NaMgF3 (space group No. 63), Cmc2₁ starting structure
functional: PET-MAD-S 1.6 (machine-learned potential)
atomic volume: 10.9 Å^3/atom
experiment: NaMgF3 (Pnma): volume 11.29 Å³/atom (300 K, diffraction)

CaCO3 (space group No. 62), +0.8% (001) biaxial strain
functional: r²SCAN
atomic volume: 12.5 Å^3/atom
experiment: unstrained CaCO3 (Pnma): volume 11.35 Å³/atom (diffraction)